DFT results

Task: estimate the HSE06 result for V3Li2NaO6 in Cm.
Answer: calculated E_g 1.48 eV

Q: What does MACE-MPA-0 (machine-learned potential) give for Al4RuMn3Mg4 in Immm?
A: The bulk modulus B_0 is 67 GPa.

Task: estimate the HSE06 result for Zn6CdSnSe8 in P-42m.
Answer: average volume per atom 25.6 Å3/atom

Task: estimate the SG4 result for PdGe2 in Pnnm.
Answer: average volume per atom 17.1 Å3/atom

Q: What does r²SCAN give for MgZnTe2 in P-4m2 (2 + 2 superlattice)?
A: The crystal density is 4.603 g/cm3, the avg. NN distance r_NN is 2.710 angstrom, the unit cell dimension a is 4.431 angstrom, the c is 12.67 angstrom, the avg. distance from Zn to its 4 NNs is 2.669 angstrom and the avg. distance from Mg to its 4 NNs is 2.780 angstrom.

Task: estimate the r²SCAN result for Zn2Hg2SeTe3 in P-4m2 (remark: without LO-TO splitting).
Answer: highest-frequency Γ mode without LO–TO splitting 188 cm-1

Task: estimate the WC result for Pb4CdHgS4Se2 in P1.
Answer: electron effective mass 0.24 m0

Task: estimate the evGW0@r2SCAN result for InGa2P2As in I-4m2 (at 1 GPa).
Answer: calculated E_g 1.81 eV

Q: What does r²SCAN give for In3CuY in I4mm?
A: The room-temperature resistivity is 18.8 μΩ cm.

Task: estimate the r²SCAN result for NaSbO2 (sodium antimonite) in C2/c.
Answer: average volume per atom 15.3 Å3/atom

Task: estimate the PBEsol result for ZnRb4Sb2 in R-3m.
Answer: calculated direct gap E_g,dir 0.901 eV

Task: estimate the r²SCAN result for GaAgSeTe in Cc (at 3 GPa) (remark: without LO-TO splitting).
Answer: highest-frequency Γ mode without LO–TO splitting 249 cm-1

Task: estimate the PET-OMat-S (machine-learned potential) result for RuGe2Al6 in P-62m (remark: without LO-TO splitting).
Answer: highest-frequency Γ mode without LO–TO splitting 325 cm-1

Task: estimate the LDA result for ZnCd3Se4 in Amm2.
Answer: average volume per atom 25.8 Å3/atom

Task: estimate the r²SCAN result for CsCu2BiCl6 in R-3.
Answer: calculated direct gap E_g,dir 2.302 eV

Experimentally, Se (P3221) at ambient pressure has a smallest direct gap of 1.95 eV (at an unstated temperature).
Task: estimate the rev-vdW-DF2 result for trigonal selenium (at 2 GPa).
Answer: calculated direct gap E_g,dir 0.272 eV

Task: estimate the r²SCAN result for LaYTl2TeS3 in Pm.
Answer: direction-averaged hole mass m_h (harmonic mean) 0.453 m0, maximum phonon frequency at Γ (simulation cell) 252.3 cm-1 and mixing enthalpy with respect to P2/m LaYTl2S4 and P2/m LaYTl2Te4 22.96 meV per atom

Q: What does PBEsol+D3(BJ) give for ICl (iodine monochloride) in Cmcm (remark: doubtful: it relaxed to a cell whose proportions differ from the given one's by over 8%)?
A: The frequency of the lowest Γ-point optical mode (negative values denote imaginary frequencies) is 58.06 cm-1.

Task: estimate the LDA result for GeSi5C6 in P-4m2.
Answer: average volume per atom 10.5 Å3/atom

Task: estimate the PBEsol result for Ga2AsSb in P3m1 (+1.2% uniaxial strain along [11-20]) (remark: without LO-TO splitting).
Answer: highest-frequency Γ mode without LO–TO splitting 252 cm-1

Task: estimate the HISS result for L12 Cu3Au.
Answer: frequency of the lowest Γ-point optical mode (negative values denote imaginary frequencies) 125.4 cm-1

Q: What does HSE06 give for NbHf3C2N2 in P-6m2?
A: The electronic DOS in a window of about ±0.2 eV centered on the Fermi energy is 0.190 states/eV per atom, the VRH shear modulus G is 165.2 GPa, the isotropic Young's modulus in the Voigt–Reuss–Hill (VRH) scheme is 411.1 GPa, the elastic tensor component C11 is 528.9 GPa, the elastic tensor component C12 is 167.8 GPa and the elastic tensor component C13 is 99.28 GPa.

Q: What does HSE06+D3 give for TaSe2H in R3m (on the lattice of TaS2H)?
A: The calculated E_g is 1.98 eV.

Task: estimate the r2SCAN+D3(BJ) result for HgAg2SiO4 in Pmn2_1.
Answer: calculated direct gap E_g,dir 0.337 eV